DFT results

* ZnIn6Al2SnN10 in P1: DFT (r2SCAN) magnetic moment 0.00 μB/atom
* La3Sb5O12 in I-43m: an estimate of Ce³⁺'s light (PBEsol ΔSCF and a learned potential's force constants) estimated Stokes shift of Ce³⁺ 0.31 eV, estimated width of each of Ce³⁺'s two emission bands at 300 K 245 meV
* In2Te5(001) surface in Cc, no. 9: HSE06, as a correction to r2SCAN+rVV10 ionisation energy by HSE06 5.16 eV, electron affinity by HSE06 at the most stable face 3.74 eV
* Rb2Ta2MoTeO12 in C2, no. 5: hybrid DFT (HSE06) volume 15.3 Å³/atom
* AcBiAl2O6 in R3, no. 146: hybrid DFT (HSE06) theoretical least direct gap 4.91 eV, density 8.64 g/cm³, energy above competing phases 48 meV/atom
* Sc4AlN3 in Pmmn, (011) surface: DFT (r2SCAN) surface energy 1.42 J/m2
* K3Gd(BO3)2(011) surface in Pnma, no. 62: DFT (r2SCAN) surface energy 0.58 J/m2
* NaZr2N3 in I4/mmm: DFT (r2SCAN) magnetic moment 0.00 μB/atom
* GdB3O6 in R3: DFT (r2SCAN) density 5.76 g/cm³, energy above competing phases 52 meV/atom, cohesive energy 6.86 eV/atom
* wurtzite CdSe in P6_3mc, no. 186: HSE06+D3 volume 27.7 Å³/atom [observed: volume 28.05 Å³/atom (diffraction)]
* Ce3Ni3Sb4 in I-43d, no. 220: DFT (r2SCAN) magnetic moment 0.00 μB/atom
* GaSbO4 in P21/c: r2SCAN+rVV10 electrons' distance to the next band at their edge 4.07 eV, holes' least distance to the next band, among the states near their edge 0.49 eV, hole mass in the lightest direction 1.27 mₑ, hole mass in the heaviest direction 2.05 mₑ, distance from the holes' edge to the other spin's 0.00 eV, holes' distance to the next band at their edge 0.61 eV
* Cs2Sc6S9 in P-62m, no. 189, spin polarisation off: r2SCAN+rVV10 formation energy -2.10 eV/atom
* BaB5C2N2H3 in Pc, no. 7: DFT (r2SCAN) density 3.10 g/cm³, energy above competing phases 26 meV/atom, cohesive energy 5.66 eV/atom
* ordered ZnTe0.8Se0.2 in I-4, no. 82, start: r²SCAN: G₀W₀@r2SCAN least direct gap by G0W0 from r2SCAN 2.42 eV, excess of the least direct gap over the band gap by G0W0 from r2SCAN 0.00 eV
* Bi2TeS2 in P3m1, no. 156: rev-vdW-DF2 theoretical band gap 0.67 eV